DFT results

tetragonal Cs3FeS4 in I4/mmm / vdW-DF-C09 (remark: not the ground state) / magnetization M: 0.51 Bohr magnetons per atom
triclinic MnC18N5H16O4 in P-1, +4.5% [001] uniaxial strain / HSE06 / magnetization M: 0.09 Bohr magnetons per atom
rhombohedral Ru5CoNi in R3m / PBEsol / magnetization M: 0.30 Bohr magnetons per atom
monoclinic TiMnTe4 in C2/m, at 8 gigapascals / r2SCAN / magnetization M: 0.56 Bohr magnetons per atom
Ni3Ag in Pm-3m / PBEsol / magnetization M: 0.37 Bohr magnetons per atom
orthorhombic Zr4TiAl3 in Fmmm / r2SCAN / magnetization M: 0.18 Bohr magnetons per atom
cubic ReNiSn in F-43m / LDA / magnetization M: 0.43 Bohr magnetons per atom
monoclinic Fe2Co2Cu5Au3 in Cm / HSE06 / magnetization M: 0.88 Bohr magnetons per atom
orthorhombic MnPd11 in Immm, FM ordering / PBEsol / magnetization M: 0.42 Bohr magnetons per atom
rhombohedral CoNi in R-3m, at 9 gigapascals / r²SCAN-L / magnetization M: 1.16 Bohr magnetons per atom; vs experimental value: Co0.5Ni0.5 (alloy, fcc, Fm-3m) at ambient pressure: saturation moment per atom = 1.173 μB (298 K)
FeB-type manganese monoboride in Pnma, +1.5% biaxial strain in (010), no Poisson relaxation / PBEsol / magnetization M: 0.91 Bohr magnetons per atom; vs experimental value: unstrained MnB (Pnma): saturation moment per atom = 0.97 μB (0 K)
AlB2-type manganese diboride in P6/mmm / HSE06 (remark: not the ground state; doubtful: it relaxed to a cell whose proportions differ from the given one's by over 8%) / magnetization M: 1.32 Bohr magnetons per atom; vs experimental value: saturation moment per atom = 0.19 μB (per Mn atom, corrected for Mn3B4 impurity)
tetrataenite (NiFe), under +3.38% shear between [100] and [001] / rev-vdW-DF2+SOC / magnetization M: 1.55 Bohr magnetons per atom; vs experimental value: unstrained NiFe (alloy, Fm-3m): saturation moment per atom = 1.64 μB (magnetic induction)
triclinic ReTe2Cl12 in P-1, -2.4% [001] uniaxial strain / r²SCAN+rVV10 / magnetization M: 0.20 Bohr magnetons per atom
rhombohedral HfZrVS6 in R3 / vdW-DF-C09 / magnetization M: 0.11 Bohr magnetons per atom
hexagonal TiMoS2Te2 in P-6m2 / r²SCAN+rVV10 / magnetization M: 0.03 Bohr magnetons per atom